Compound	Space group	System	Method	Remark	Mean atomic volume [A^3/atom]	experiment
TiNiPtCu	No. 47	at 6 GPa	LDA+SOC	-	12	-
AgLi2AsTe4	No. 121	-	PBEsol	-	29	-
Hg2Zn3Te5	No. 119	-3% biaxial strain in the (001) plane	Stillinger-Weber (force field)	-	30	-
TaCo2Pd	Pmmn	-	PBEsol	-	13	-
Sc3MoHf3N8	No. 166	-	MACE-MPA-0 (machine-learned potential)	-	12	-
WV4	No. 87	+1% biaxial strain in the (001) plane	PET-OMAD-S (machine-learned potential)	-	14	-
Zr3InN2	P63/mmc	-	PBEsol	-	15	-
Pd3Te8	No. 148	+2.4% uniaxial strain along [0001]	r2SCAN	-	26	-
α-CF4	-	at 2 GPa	r²SCAN+D3(BJ)	doubtful: two programs disagree under rVV10	11	CF4 (C2/c) at ambient pressure: volume 13.32 Å³/atom (diffraction)
C10H15N3O8	P1	-	HSE06+D3	-	9	volume 8.78 Å³/atom (291 K, diffraction)
Cs2TiI6	No. 225	-	N12	-	44	-
ScIrCoB2	No. 119	-	r2SCAN	-	11	-
Cr2MoNb2N5	No. 1	-	PBEsol	-	10	-
CoPt12Rh3	No. 123	-	MACE-MPA-0 (machine-learned potential)	-	15	-
Ir2Si	No. 189	-	PBEsol	-	14	-
cubic BaSnO3	No. 221	-	MACE-MPA-0 (machine-learned potential)	-	15	volume 13.87 Å³/atom (diffraction)